Calculated properties

[r2SCAN] CuNbSc2 (space group P4/mmm): 3d-projected local density of states at the Fermi level per eV per scandium atom = 0.71, 4d-projected local density of states at the Fermi level per eV per niobium atom = 0.94, 3d-projected local density of states at the Fermi level per eV per copper atom = 0.076
[r2SCAN] Cl2Cu5O8Se2 (space group P21/c): minimum Se–O interatomic distance = 1.69 Å, minimum Cu–O interatomic distance = 1.92 Å, minimum Cu–Cl interatomic distance = 2.24 Å
[r2SCAN] SiZnZr2 (space group Amm2): resistivity × MFP, worst axis = 22.8 ×10⁻¹⁶ Ω m²
[r2SCAN] Y2Pd3ZnSn4 (space group P-4m2), 119Sn Mössbauer spectrum: ⟨δ⟩ relative to CaSnO3 or SnO2 = 1.66 mm/s
[r2SCAN] CuGaZn3 (space group Cmcm): mean atomic volume = 14.3 Å³ per atom
[r2SCAN] Au3Sn2Y2 (space group R-3m): 4d-projected local density of states at the Fermi level per eV per yttrium atom = 0.57, 5d-projected local density of states at the Fermi level per eV per gold atom = 0.065, 5s-projected local density of states at the Fermi level per eV per tin atom = 0.030, 5p-projected local density of states at the Fermi level per eV per tin atom = 0.29
[r2SCAN] CuMo4Nb5 (space group P4/mmm): plasma frequency = 5.15 eV, Fermi-surface rms average of v_F = 4.69 ×10⁵ m/s, ρλ = 10.0 ×10⁻¹⁶ Ω m², smallest principal plasma frequency = 3.86 eV, plasma frequency along the direction where it is highest = 5.69 eV, ρλ product along the best axis = 8.19 ×10⁻¹⁶ Ω m²
[r2SCAN] Ga3V (space group I4/mmm): elastic stiffness constant C11 = 250 GPa, elastic stiffness constant C12 = 98.5 GPa, elastic stiffness constant C13 = 55.1 GPa, elastic stiffness constant C33 = 258 GPa, elastic stiffness constant C44 = 82.7 GPa, elastic stiffness constant C66 = 117 GPa
[r2SCAN] AuBa2Sn4Zn3 (space group P-4m2): mean atomic volume = 25.8 Å³ per atom
[r2SCAN] F5Li2Rb3 (space group I4/mmm): mean atomic volume = 16.1 Å³ per atom
[r²SCAN+U] Ba5Cr3FO12 (space group P63): main component V_zz of the EFG tensor at Cr = 9.41 ×10²¹ V/m², quadrupole asymmetry parameter for chromium = 0.20, size of the Cr NMR quadrupolar coupling C_Q = 34.1 MHz, highest pure quadrupole resonance frequency of chromium = 17.2 MHz, main component V_zz of the EFG tensor at F = -0.164 ×10²¹ V/m², quadrupole asymmetry parameter for fluorine = 0.00
[r2SCAN] As4MoTa (space group Cm) (remark: metallic, and in good metals electrons carry most of the heat): bulk/shear modulus ratio = 1.63, longitudinal wave velocity = 5.37 km/s, v_t = 3.12 km/s, Debye-averaged speed of sound = 3.46 km/s, Debye temperature = 397 K, minimum lattice contribution to the thermal conductivity = 0.96 W/m-K
[r2SCAN] La5NiGa2 (space group Pbam): mean Bader charge on lanthanum atoms = 1.02 e, mean Bader charge on nickel atoms = -1.70 e, mean Bader charge on gallium atoms = -1.71 e
[r²SCAN+U] NiO9Os2Sr3 (space group P-3m1): mean Bader basin volume V_Bader of Sr = 15.9 Å3, mean Bader basin volume V_Bader of Ni = 8.1 Å3, mean Bader basin volume V_Bader of Os = 10.3 Å3, mean Bader basin volume V_Bader of O = 12.0 Å3
[r2SCAN] AsP3Sc4 (space group Cmmm): density of electronic states at ε_F = 0.11 per eV per atom
[r²SCAN+rVV10] Ag2BaC2O6 (space group P-3): ΔE_f = -1.49 eV atom⁻¹
[r²SCAN + spin-orbit coupling] Au3CsRb2Sb2 (space group R-3m): VB spin splitting = 0.00 meV, valence-band spin-splitting constant = 0.00 eV Å, conduction-electron spin splitting = 0.00 meV, conduction-band spin-splitting constant α = 0.00 eV Å
[r2SCAN] CrO6PaPb (space group P312): main component V_zz of the EFG tensor at O = -6.83 ×10²¹ V/m², quadrupole asymmetry parameter for oxygen = 0.68, size of the O NMR quadrupolar coupling C_Q = 4.23 MHz, highest pure quadrupole resonance frequency of oxygen = 1.18 MHz
[r2SCAN] B2 YbZn (space group Pm-3m): elastic stiffness constant C11 = 76.1 GPa, elastic stiffness constant C12 = 35.6 GPa, elastic stiffness constant C44 = 44.8 GPa
[r2SCAN] Al2RuSc3 (space group P4/mmm): resistivity × MFP, worst axis = 22.0 ×10⁻¹⁶ Ω m²
[r2SCAN] SnNbO4 (space group Cm): mean Bader basin volume V_Bader of Sn = 15.1 Å3, mean Bader basin volume V_Bader of Nb = 9.2 Å3, mean Bader basin volume V_Bader of O = 13.8 Å3
[r2SCAN] Ag5Pd (space group Immm): unscreened Drude plasma frequency ħω_p = 7.61 eV, minimum Drude plasma frequency over polarization directions = 7.32 eV, plasmonic FOM (−Re ε/Im ε) at 633 nm = 1.1, absorptance averaged over the solar spectrum in the opaque limit = 24 %, visible light transmission (VLT) through a 10 nm film = 42 %, hyperbolic bandwidth = 0.00 eV
[r2SCAN] Pa3UO8 (space group R-3m): local magnetic moment on U = 2.13 μ_B
[r2SCAN] Cu3In2O16P4 (space group P21/c): mean atomic volume = 11.8 Å³ per atom; vs measured: volume 11.76 Å³/atom (diffraction)
[r²SCAN+rVV10] AsBr6Cs2Tl (space group Fm-3m): ΔE_f = -1.23 eV atom⁻¹
[HSE06] Ag3Mn3VSe8 (space group R-3m): calculated E_gap = 0.00 eV
[r²SCAN+U+rVV10] Fe2SbBr8 (space group C2/m): energy above the convex hull = 94 meV per atom, ρ = 4.20 g cm⁻³, formation enthalpy with spin-orbit coupling = -0.610 eV atom⁻¹
[r2SCAN] CuGa5Hf (space group P4/mmm): optical dielectric constant (real part, 633 nm) = -11, imaginary part of the dielectric constant at a wavelength of 633 nm = 28
[r2SCAN] BaPtSbO6 (space group P312): magnitude of the Pt spin magnetic moment with spin-orbit coupling = 0.29 μ_B, net spin magnetic moment including spin–orbit interaction = 0.91 μB per formula unit
[r²SCAN+rVV10] As4Si2Sr3 (space group C2/c): splitting of the top two valence bands = 0.07 eV
[r2SCAN] As3H4MnNS6 (space group R3): N 2p orbital occupancy per atom = 4.2, N 2p-band center vs. VBM (occupied states) = -9.36 eV, H 1s orbital occupancy per atom = 0.5, H 1s-band center vs. VBM (occupied states) = -9.37 eV, Mn 3d orbital occupancy per atom = 5.3, Mn 3d-band center vs. VBM (occupied states) = -2.49 eV
[r2SCAN] Nb4Zn5 (space group I4/mmm): main component V_zz of the EFG tensor at Nb = 4.94 ×10²¹ V/m², quadrupole asymmetry parameter for niobium = 0.79, size of the Nb NMR quadrupolar coupling C_Q = 38.3 MHz, highest pure quadrupole resonance frequency of niobium = 6.04 MHz